We ran DFT (r2SCAN) on Ba3B2Ti3O12 (P-62m) (-0.8% biaxial strain in the (0001) plane) and found that its calculated smallest direct gap is 2.998 eV.
When antiperovskite InNSc₃ is calculated with DFT (PBEsol), the lattice parameter a is 4.416 Å, the ρ is 5.086 g/cm^3 and the ⟨d_NN⟩ is 2.391 Å. As measured, InNSc3 (Pm-3m) has a = 4.448 Å (diffraction).